First-principles data

r2SCAN gives CuGe2SiAs4 (Fmm2) a volume of 22.1 Å³ per atom.
r2SCAN gives La8IrGe2 (C2/m) a volume of 32.9 Å³ per atom.
r2SCAN predicts that BaPd2AgIn4 (R-3m) has a volume of 24.1 Å³ per atom.
r2SCAN+rVV10 gives C20H14I2N4O2 (P-1) a volume of 11.5 Å³ per atom. Measurements on it find a volume of 12.40 Å³/atom (293 K, diffraction).
r2SCAN predicts that NbPd6In (P4/mmm) has a volume of 15.6 Å³ per atom.
r2SCAN+rVV10 gives TlAg2RuCl8 (P2/m) a volume of 23.6 Å³ per atom.
r2SCAN predicts that NdTbCu2O2Te2 (P4mm) has a volume of 19.3 Å³ per atom.
r2SCAN+U predicts that beta-Ni2As2O7 has a volume of 11.6 Å³ per atom. Measurements on Ni2As2O7 (P1) find a volume of 11.44 Å³/atom (295 K, diffraction).
r2SCAN predicts that La4Ni3Ga (Pmm2) has a volume of 24.2 Å³ per atom.
r2SCAN predicts that YZrAg (Cmcm) has a volume of 23.8 Å³ per atom.
r2SCAN predicts that Na3B5O8S (P21/c) has a volume of 11.5 Å³ per atom. In the lab, it shows a volume of 11.42 Å³/atom (diffraction).
r2SCAN+U gives Ba2YCr2F11 (P3_2) a volume of 14.7 Å³ per atom.
r2SCAN gives AgSnGe2Se4 (Fmm2) a volume of 23.1 Å³ per atom.
r2SCAN+rVV10 gives PdSnSe4 (P2/m) a volume of 23.1 Å³ per atom.
r2SCAN gives Ba2LaF8 (I4/mmm) a volume of 15.5 Å³ per atom.
r2SCAN predicts that Y2PtS (R-3m) has a volume of 23.0 Å³ per atom.
r2SCAN predicts that Zr2CTe (P63/mmc) has a volume of 18.2 Å³ per atom.
r2SCAN predicts that MgGeSe2 (P-3m1) has a volume of 22.0 Å³ per atom.
r2SCAN gives Li3Ga2 (R-3m) a volume of 14.9 Å³ per atom. In experiments on it, the volume is 15.30 Å³/atom (diffraction).
r2SCAN gives Co8Rh (I4/mmm) a volume of 11.3 Å³ per atom.
r2SCAN predicts that Ti2FeNiPd2Al2 (P-4m2) has a volume of 13.8 Å³ per atom.
r2SCAN predicts that Pd5Pt6Al (Cmmm) has a volume of 14.9 Å³ per atom.
r2SCAN+rVV10 gives C10H10O4 (P-1) a volume of 9.4 Å³ per atom. As measured, it has a volume of 9.58 Å³/atom (120 K, diffraction).
r2SCAN gives BaSbS2F (P4/nmm) a volume of 24.1 Å³ per atom.
r2SCAN predicts that SrPd3In3 (P63/m) has a volume of 23.0 Å³ per atom.
r2SCAN+U+rVV10 predicts that RbCuSbCl6 (P1) has a volume of 26.5 Å³ per atom.
r2SCAN gives Na3LiBi2O6 (C2/m) a volume of 13.3 Å³ per atom.
r2SCAN predicts that Ho2CuB4O10 (P2_1/c) has a volume of 9.0 Å³ per atom. In experiments on it, the volume is 9.08 Å³/atom (diffraction).
r2SCAN predicts that Pd2PtAl3 (P4/mmm) has a volume of 14.3 Å³ per atom.
r2SCAN predicts that Hf4Mn2In5 (P2/m) has a volume of 20.6 Å³ per atom.
r2SCAN gives La3NiRh8 (R-3m) a volume of 17.8 Å³ per atom.
r2SCAN+rVV10 predicts that C8H11N3O4Zn (P-1) has a volume of 9.2 Å³ per atom.